Crystal & Space group & System & Functional & Remark & Result & observed \\
\hline
O6 Ru1 Sn1 Sr2 & I4/m, no. 87 & - & GGA-PBE & - & lattice parameter along the a axis 5.676 Å; c 8.195 Å; ρ 6.177 g/cm^3; mean NN distance 2.132 Å; minimum first-shell distance around Ru 1.985 Å; maximum first-shell bond length around ruthenium 2.038 Å & - \\
C1 N5 Ta6 & P2/m, no. 10 & P = 6 GPa & r²SCAN & - & near-Fermi-level density of states (DOS, window half-width ≈ 0.4 eV) 0.355 states/eV per atom & - \\
VMnB4 & Pmmm & - & GGA-PBEsol & - & near-Fermi-level density of states (DOS, window half-width ≈ 0.4 eV) 0.410 states/eV per atom; maximum atom-resolved spin moment 1.700 Bohr magnetons & - \\
LiTaO$_3$ (lithium metatantalate) & Amm2, no. 38 & - & SevenNet-l3i5 (machine-learned potential) & - & mean atomic volume 12.6 Å3/atom & LiTaO3 (R3c): volume 10.57 Å³/atom (293 K, diffraction) \\
SnO$_2$ (tin(IV) oxide) & P6$_2$22, no. 180 & - & GGA-PBE & - & computed minimum direct energy gap 1.895 eV & SnO2 (rutile, P42/mnm): band gap 3.7 eV \\
YAl3N4 & C2/m & on the lattice of YSc3N4 & GGA-PBE & - & m$_e$* 0.19 m₀ & - \\
cubic CaTiO3 & Pm-3m & - & r²SCAN & - & mean atomic volume 11.5 Å3/atom & CaTiO3 (Pnma): volume 11.18 Å³/atom (diffraction) \\
InS (indium(II) sulfide) & - & sheet, +0.75% in-plane uniaxial strain perpendicular to the shortest lattice vector & PET-OMAD-S (machine-learned potential) & - & energy relative to the unstrained structure 0.261 meV atom⁻¹; uniaxial stress as force per unit width (positive for tension) 0.361 N/m & - \\
As1 Br1 Zn2 & R3m, no. 160 & applied [0001]–[1$\bar{1}$00] shear of +1.5% & optB88-vdW & - & lowest optical-branch frequency at the BZ center (negative for an imaginary mode) 49.45 cm⁻¹ & - \\
H1 O2 Sc1 & Cmc2$_1$, no. 36 & - & r2SCAN+D3(BJ) & - & formation energy -2.86 eV atom⁻¹ & H1 O2 Sc1 (orthorhombic): formation enthalpy -1093.3 kJ/mol, or -2.8328 eV/atom (298 K) \\
B2NAs & P-4m2 & +0.5% biaxial strain in the (110) plane & GGA-PBEsol & - & mean atomic volume 9.5 Å3/atom & - \\
B2 Co1 Fe1 Ni2 & Fmm2, no. 42 & - & rVV10 & - & formation energy -0.19 eV atom⁻¹ & - \\
Cd1 O2 Pb1 & P4/nmm, no. 129 & - & r2SCAN+rVV10 & - & m$_e$* 0.47 m₀ & - \\
Ta$_2$O$_5$ (ditantalum pentoxide) & Pmm2, no. 25 & - & HSE06@PBE & - & computed minimum direct energy gap 4.469 eV & Ta2O5 (Amm2): band gap 4.0 eV (powder, diffuse reflectance) \\
O8 P2 Te1 & C2/m, no. 12 & - & PBE+D3(BJ) & - & ρ 3.751 g/cm^3; mean NN distance 1.573 Å; lattice parameter along the a axis 15.87 Å; b-axis length 5.214 Å; c 6.960 Å; cell angle beta (conventional cell) 102.5 ° & - \\
ordered Si$_{0.5}$Sn$_{0.5}$ & C2/c, no. 15 & (001)-plane biaxial strain: +0.5% & MACE-MPA-0 (machine-learned potential) & without LO-TO splitting & ω$_{max}$(Γ) 383 cm⁻¹ & - \\